Q: What does PBEsol+D3(BJ) give for BeZn3Te4 [P-43m] ((111) plane strained biaxially by -0.75%)?
A: The volume is 25.1 Å³ per atom.

Q: What does HSE06 give for LaMg [Cmcm] (remark: doubtful: it relaxed to a cell whose proportions differ from the given one's by over 8%)?
A: The volume is 33.0 Å³ per atom.
Experiment gives LaMg (Pm-3m) a volume of 31.17 Å³/atom (diffraction).

Task: estimate the HSE06+D3(BJ) result for CO2 [R-3c].
Answer: volume 15.5 Å³ per atom
Measurements on CO2 (Pa-3) find a volume of 14.82 Å³/atom (150 K, diffraction).

Q: What does r2SCAN give for Ga4NAs2P [R3m]?
A: The volume is 19.2 Å³ per atom.